{"compound": "Y3Ag2In(101)", "space_group": "P4/mmm, no. 123", "system": "slab thickness = 3.4 Å", "method": "LDA", "theoretical bandgap energy [eV]": 0.00}
{"compound": "Y3CuSiSe7", "space_group": "P6_3, no. 173", "system": "neutral native selenium interstitial, relative to the pure elements, supercell of 24 atoms", "method": "PET-OMat-S+D3(BJ) (machine-learned potential)", "formation enthalpy [eV]": 1.91}
{"compound": "full-Heusler ZrNi2In", "method": "vdW-DF-C09", "density of states N(E) averaged over approximately EF ± 0.2 eV [states/eV per atom]": 0.815, "average electron speed at the Fermi level [10⁵ m/s]": 3.352}
{"compound": "YbPdPb(10-10)", "space_group": "P-62m, no. 189", "system": "slab thickness = 13.5 Å", "method": "r²SCAN", "remark": "doubtful", "density of states N(E) averaged over approximately EF ± 0.2 eV [states/eV per atom]": 3.367}
{"compound": "CaCu2Sb2O4Se2", "space_group": "I4/mmm, no. 139", "system": "neutral copper antisite on the antimony site, relative to the pure elements, supercell of 44 atoms", "method": "r2SCAN+D3(BJ)-ATM", "remark": "doubtful: it includes the strain energy of another functional's geometry", "formation enthalpy [eV]": 3.00}
{"compound": "Sr2Ca(110)", "space_group": "I4/mmm, no. 139", "system": "slab thickness = 5.8 Å", "method": "HSE12", "theoretical bandgap energy [eV]": 0.00}
{"compound": "Ru2Co3Ni(11-20)", "space_group": "P3m1, no. 156", "system": "slab thickness = 6.5 Å", "method": "r²SCAN", "remark": "doubtful: it includes the strain energy of another functional's geometry", "specific surface energy [J/m²]": 2.58}
{"compound": "C14 TaCo2", "space_group": "P63/mmc", "system": "Sc substituting for Ta, 1 in 12", "method": "PBEsol", "substitution energy [eV]": -0.01}
{"compound": "Ba2TaNbO6", "space_group": "Fm-3m, no. 225", "method": "SevenNet-l3i5 (machine-learned potential)", "G_VRH [GPa]": 75.99, "Young's modulus E in the Hill approximation [GPa]": 198.1, "C11 [GPa]": 309.2, "C12 [GPa]": 97.57, "C44 [GPa]": 60.73, "Poisson's ratio from the Hill-averaged bulk and shear moduli": 0.304}
{"compound": "VNi5As", "space_group": "P4/mmm, no. 123", "method": "HSE12", "theoretical bandgap energy [eV]": 0.00}
{"compound": "FeCoNi", "space_group": "P4/mmm, no. 123", "experiment": "Fe0.3333Co0.3333Ni0.3333 (alloy, Fm-3m): saturation moment per atom 1.7 μB (5 K, SQUID magnetometry)", "method": "r²SCAN", "net magnetic moment μ [μB per atom]": 1.77}
{"compound": "In4NP2As", "space_group": "Pmm2, no. 25", "system": "carbon-for-nitrogen substitution, 1/4 substitution", "method": "SG4", "density of states N(E) averaged over approximately EF ± 0.4 eV [states/eV per atom]": 0.178}